{"compound": "PbGeSnSSe2", "space_group": "Amm2", "method": "SevenNet-0 (machine-learned potential)", "highest zone-centre vibration of the computed cell [cm⁻¹]": 229.0}
{"compound": "ZrO2", "space_group": "Pca21", "method": "PET-OMat-S (machine-learned potential)", "volume [Å³/atom]": 11.6, "measured": "volume 11.28 Å³/atom (diffraction)"}
{"compound": "NbNiGe", "space_group": "I4/mmm", "method": "LDA", "remark": "doubtful: it includes the strain energy of another functional's geometry", "energy relative to the P4/nmm structure [meV/atom]": -0.47}
{"compound": "zinc aluminum selenide", "space_group": "I-42m", "method": "PET-OMat-S+D3(BJ) (machine-learned potential)", "energy relative to the P-42m structure [meV/atom]": -1.16}
{"compound": "rock-salt strontium monoxide", "space_group": "Fm-3m", "method": "HSE06", "computed smallest direct gap [eV]": 4.815, "measured": "smallest direct gap 5.79 eV (NaCl type, single crystal, 2 K, direct gap at X point)"}
{"compound": "VAuGa", "space_group": "P-62m", "method": "HSE06", "remark": "not the ground state", "formation energy [eV/atom]": -0.31}
{"compound": "BaSrAgZn", "space_group": "R3m", "method": "SevenNet-l3i5 (machine-learned potential)", "bulk modulus [GPa]": 16}
{"compound": "In3Al4P7", "space_group": "R3m", "system": "on the lattice of In3Al4As7", "method": "HSE06", "remark": "without LO-TO splitting", "highest zone-center phonon [cm-1]": 428}
{"compound": "Sr2YAgSe4", "space_group": "P2/m", "method": "TASK", "computed smallest direct gap [eV]": 2.266}
{"compound": "ZnSiN2", "space_group": "R3m", "system": "-1% biaxial strain in the (10-10) plane", "method": "rev-vdW-DF2", "energy relative to the unstrained cell [meV/atom]": 2.384, "mean in-plane stress, positive in tension [GPa]": -3.578}
{"compound": "TiAg3", "space_group": "P63/mmc", "system": "+2% biaxial strain in the (0001) plane, other dimensions held", "method": "r2SCAN", "remark": "doubtful", "energy relative to the unstrained cell [meV/atom]": 10.14, "mean in-plane stress, positive in tension [GPa]": 4.276}
{"compound": "Sn3Ge2Pb7", "space_group": "Cm", "method": "HSE06", "volume [Å³/atom]": 36.7}